C$_{4}$H$_{8}$N$_{2}$O$_{3}$ (P2$_{1}$, monoclinic), at 3 GPa by DFT-LDA → calculated band-gap energy 4.20 eV [experiment: C4H8N2O3 (P21) at ambient pressure: optical gap 4.95 eV (powder, 300 K, optical absorption onset)]
MoAu$_{2}$ (P6/mmm, hexagonal) by r²SCAN → calculated density 16.13 g/cc, mean distance to the closest neighbouring atom 2.687 Å, unit-cell parameter a 4.656 Å, unit-cell parameter c 2.687 Å, Au-site bond length averaged over the 11 nearest neighbours 2.861 Å